Simulation summary

With mBJ, we obtain for monoclinic LaY3Pd4O10 (space group Pm, #6) (-2.4% biaxial strain in the (001) plane) a calculated minimum vertical band gap of 1.935 eV. With evGW0@PBEsol, we obtain for rhombohedral K3SbTe3 (space group R3m, #160) a calculated minimum vertical band gap of 1.972 eV. Calculations on orthorhombic B4PAsSb2 (space group Amm2, #38) (+0.75% biaxial strain in the (010) plane) with WC yield a calculated minimum vertical band gap of 0.682 eV. With r²SCAN, we obtain for InGaO3 (space group R32) a calculated minimum vertical band gap of 2.536 eV. When InGaO3 (β-Ga2O3 type, C2/m) is measured, the band gap is 3.3 eV (approximate). Calculations on tetragonal ZnInAlS4 (space group I-4, #82) (-1.5% biaxial strain in the (100) plane) with HSE yield a calculated minimum vertical band gap of 3.268 eV, an energy relative to the unstrained structure of 2.105 meV atom⁻¹ and a mean in-plane normal stress in the tension-positive convention of -1.000 GPa. Calculations on spinel CdIn2O4 (space group Fd-3m, #227) (+2.4% biaxial strain in the (111) plane, other dimensions held) with r²SCAN yield a calculated minimum vertical band gap of 1.405 eV. With HSE, we obtain for tetragonal SiS2 (space group I-42d) (+1.6% biaxial strain in the (100) plane, other dimensions held) a calculated minimum vertical band gap of 4.431 eV. Calculations on rhombohedral SrPbSn2O6 (space group R3, #146) with GLLB-SC yield a calculated minimum vertical band gap of 4.563 eV. With LDA, we obtain for tetragonal SrSiN2 (space group I-42d, #122) a calculated minimum vertical band gap of 3.403 eV. When SrSiN2 (P21/c) is measured, the optical gap is 4.2 eV (roughly, at an unstated temperature). With r2SCANh+SOC, we obtain for rhombohedral In4GaP3Sb2 (space group R3m, #160) a calculated minimum vertical band gap of 0.283 eV. With rVV10, we obtain for rhombohedral CdSbSe3 (space group R-3, #148) (remark: doubtful: the gap is so narrow that the bands may be crossed or inverted) a calculated minimum vertical band gap of 0.321 eV. Calculations on Ag2CdThTe4 (space group P2/m) with r2SCAN+SOC yield a calculated minimum vertical band gap of 0.978 eV. With HISS, we obtain for orthorhombic SnO2 (space group Pbca, #61) a calculated minimum vertical band gap of 4.196 eV. When SnO2 (P42/mnm) is measured, the band gap is 3.5 eV (approximate). Calculations on tetragonal CdInAlSe4 (space group I-4, #82) with WC yield a calculated minimum vertical band gap of 1.293 eV. With HSE, we obtain for tetragonal VNO (space group I41md, #109) a calculated minimum vertical band gap of 1.566 eV and an orientationally averaged effective hole mass (harmonic average) of 0.464 mₑ. Calculations on Mg2C3 (space group Pnnm) with HISS yield a calculated minimum vertical band gap of 3.876 eV. Calculations on rhombohedral BaSb2Te4 (space group R-3m, #166) with HSE yield a calculated minimum vertical band gap of 0.707 eV. With r2SCAN+D3(BJ), we obtain for monoclinic SnPt2S2Se4 (space group C2/m, #12) a calculated minimum vertical band gap of 1.210 eV. With HISS, we obtain for alpha-rhombohedral B (+1.2% biaxial strain in the (0001) plane) a calculated minimum vertical band gap of 2.937 eV. As measured, B (amorphous) has a smallest direct gap of 2.08 eV (298 K, onset of direct absorption, tentative assignment, 0.37 um film, optical absorption). With HSE, we obtain for rhombohedral Li2TaBiO6 (space group R3, #146) (+1% biaxial strain in the (0001) plane) a calculated minimum vertical band gap of 3.208 eV. Calculations on monoclinic CaMoO4 (space group P21/c, #14) with r2SCAN+D3(BJ)-ATM yield a calculated minimum vertical band gap of 4.962 eV. In the lab, CaMoO4 (I41/a) shows a band gap of 3.87 eV (powder, optical band gap). With BEEF-vdW, we obtain for YGaTe3 (space group Cmc21) a calculated minimum vertical band gap of 0.481 eV. With HSEsol, we obtain for cubic Cu2O (space group Fd-3m, #227) a calculated minimum vertical band gap of 2.637 eV. When Cu2O (cuprite, cubic Pn-3m) is measured, the optical gap is 2.0 eV (single crystal, 300 K, Cu K-edge RIXS). Calculations on zincblende BeS (space group F-43m, #216) (-1.5% biaxial strain in the (001) plane) with HSE yield a calculated minimum vertical band gap of 6.883 eV. With evGW0@PBEsol, we obtain for KGaSSe (space group C2/m) a calculated minimum vertical band gap of 2.611 eV. Calculations on CdAg2ZrS4 (space group I-4) (on the lattice of CdAg2TiS4) with r2SCAN+rVV10 yield a calculated minimum vertical band gap of 2.308 eV. With r²SCAN, we obtain for tetragonal Rb3KO2 (space group P-4m2, #115) a calculated minimum vertical band gap of 1.897 eV. With HSE, we obtain for tetragonal SrGaAlS4 (space group P4/nbm, #125) a calculated minimum vertical band gap of 4.082 eV. Calculations on rhombohedral InGaN2 (space group R3m, #160) (+2% biaxial strain in the (0001) plane, other dimensions held) with optB86b-vdW (remark: doubtful: the gap is so narrow that the bands may be crossed or inverted) yield a calculated minimum vertical band gap of 0.109 eV. In experiments on In0.5Ga0.5N (alloy, wurtzite, P63mc), the band gap is 1.75 eV (film, 295 K, optical absorption). With LDA, we obtain for tetragonal AgScSnO4 (space group I-4, #82) a calculated minimum vertical band gap of 1.498 eV. Calculations on trigonal CdHgZn2Se4 (space group P3m1, #156) (+6.75% shear strain between [11-20] and [1-100]) with DD-PBE0 yield a calculated minimum vertical band gap of 0.810 eV. With r2SCAN+D3(BJ), we obtain for InAl4P3As2 (space group R3m) (at 1.5 GPa) a calculated minimum vertical band gap of 2.337 eV.